DFT results

crystal; symmetry; system; functional; remark; result; lab value
AuPd3In4; P3m1; in the AuCu3In4 lattice; PBEsol; -; "mean distance to the nearest neighbour 2.701 Å; mean distance from the Pd site to its 6 nearest neighbours 2.701 Å"; -
SnO; Cmc21; -; HSE06; -; calculated band gap 2.11 eV; SnO (P4/nmm): band gap = 0.7 eV (indirect, optical absorption)
SiP; -; sheet, on the lattice of GeP; HSE06@PBE; -; electron affinity 3.76 eV; -
Ga2AlN3; P3m1; -; PET-MAD-S 1.6 (machine-learned potential); -; lowest optical phonon at the zone centre (negative if imaginary) 127.4 cm⁻¹; -
RuNbO4; Cmmm; -; r2SCAN; doubtful: it includes the strain energy of another functional's geometry; energy of formation -2.07 eV per atom; -
ZnSnP2; Pmn21; -; SevenNet-0+D3(BJ) (machine-learned potential); -; volume 22.5 Å³ per atom; -
Na2CoSnO4; C2/m; biaxially strained by +1% in the (001) plane; r2SCAN; doubtful; hole mass (harmonic mean over directions) 7.189 m_e; -
PbSi5N8; Pm; -; PBE; -; "density 4.685 g/cm³; mean distance to the nearest neighbour 1.772 Å; lattice constant a 7.734 Å; lattice constant b 3.016 Å; lattice constant c 7.929 Å; β of the conventional cell 118.2 °"; -
trigonal Te; -; biaxially strained by +1.5% in the (10-10) plane; PBE; doubtful: the gap is so narrow that the bands may be crossed or inverted; calculated band gap 0.13 eV; unstrained Te (P3221): band gap = 0.33 eV
CoNiTe2; P-3m1; at 10 GPa; CHGNet 0.3.0 (machine-learned potential); without LO-TO splitting; top optical phonon 234 cm⁻¹; -
InF; -; two-dimensional crystal; vdW-DF-cx; -; hole mass (harmonic mean over directions) 0.995 m_e; -
PbGeS2; Pmc21; -; rev-vdW-DF2; -; "lattice constant a 3.924 Å; lattice constant b 4.275 Å; lattice constant c 11.12 Å; density 6.123 g/cm³; mean distance to the nearest neighbour 2.510 Å; shortest distance from S to its first shell of neighbours 2.360 Å"; -
CsNiI3; P63/mmc; -; r2SCAN; -; "density 4.923 g/cm³; mean distance to the nearest neighbour 3.032 Å; lattice constant a 8.123 Å; lattice constant c 6.756 Å; mean distance from the Ni site to its 6 nearest neighbours 2.773 Å"; a = 7.947, c = 6.657 Å (100 K, diffraction)
ZnGa2; P4/mmm; -; PBE; -; "density of states within about 0.2 eV of the Fermi level 0.330 states/eV per atom; mean Fermi velocity 11.42 10⁵ m/s"; -
Pt2ZrS5Se; P3m1; in the Hf2ZrS5Se lattice; PBE+D3(BJ); doubtful: the gap is so narrow that the bands may be crossed or inverted; calculated smallest direct gap 0.746 eV; -
MnFe; P-6m2; -; LDA; -; "density of states within about 0.2 eV of the Fermi level 1.121 states/eV per atom; mean Fermi velocity 3.620 10⁵ m/s"; -
PbTiCSn; P3m1; pressurized to 4 GPa; rev-vdW-DF2; -; change in volume -5.047 %; -
PbGeMo2Te6; R3; +3% equibiaxial strain in (0001), other strain components zero; LDA; -; calculated band gap 0.00 eV; -
PbSi4C5; R3m; -3.6% biaxial strain in the (0001) plane; r2SCAN; doubtful: the gap is so narrow that the bands may be inverted; mean electron mass 0.40 electron masses; -
Nb2CoCuSn2; P3m1; uniaxial strain ε = +4.5% along [1-100]; PET-OMat-S (machine-learned potential); -; volume 16.9 Å³ per atom; -
Ti4Ge3C; Pm; -; PET-OMAD-S (machine-learned potential); -; lowest optical phonon at the zone centre (negative if imaginary) 97.68 cm⁻¹; -
GeSi2C3; P63mc; biaxially strained by -1.6% in the (11-20) plane; PBE; -; "hole mass (harmonic mean over directions) 0.590 m_e; energy relative to the unstrained cell 9.050 meV/atom; mean in-plane stress, positive in tension -8.271 GPa"; -
cubic ZrO2; Fm-3m; -; rSCAN; -; volume 10.9 Å³ per atom; volume = 11.34 Å³/atom (diffraction)
tetragonal LaNbO4; -; biaxially strained by -0.75% in the (001) plane; PBE; -; volume 14.3 Å³ per atom; unstrained LaNbO4 (C2/c): volume = 13.85 Å³/atom (diffraction)
chalcopyrite BeSiN2; -; uniaxial strain ε = +0.8% along [001]; PBE; doubtful; hole mass (harmonic mean over directions) 0.686 m_e; -
Cd4Hg2SSe5; P3m1; -; PBE+D3; -; volume 28.6 Å³ per atom; -
Ba2OTe; R-3m; +1.5% equibiaxial strain in (11-20), other strain components zero; HSE06@PBE; -; calculated band gap 1.75 eV; Ba2OTe (P4/nmm): optical gap = 2.93 eV (for light polarised perpendicular to c, at an unstated temperature, by optical absorption, on a thin flake of a single crystal)
WTiS2Te2; P-6m2; -; LDA; -; energy of formation -0.70 eV per atom; -
TaNbS3Se; P3m1; -; PBE+D3(BJ); -; volume 19.4 Å³ per atom; -
Ba2LaCu3O7; Pmmm; biaxially strained by +1% in the (001) plane; PBEsol; -; "longest distance from Cu to its first shell of neighbours 2.120 Å; strain normal to the (001) plane -0.841 %"; -
Cs2CdPbBr6; Fm-3m; -; PBEsol; -; hole mass (harmonic mean over directions) 0.505 m_e; -
C2Si3; R-3m; -; r2SCAN; -; volume 11.6 Å³ per atom; -